Computed values

rSCAN run on rutile TiO2 (100), 11.5 Å film finished: ionization potential = 8.08 eV [lab value: TiO2 (P42/mnm): ionisation energy 8 eV ((110) face)]
PBEsol run on ordered Mg0.5Zn0.5O (010) in Pmc21, orthorhombic, 5.6 Å film finished: ionization potential = 5.44 eV
LAK run on Ge2Sb2Te5 (110) in P-1, triclinic, 10.1 Å film finished: ionization potential = 4.55 eV
HSE06 run on SnPbSTe (11-20) in R3m, rhombohedral, 4.3 Å film finished: ionization potential = 5.01 eV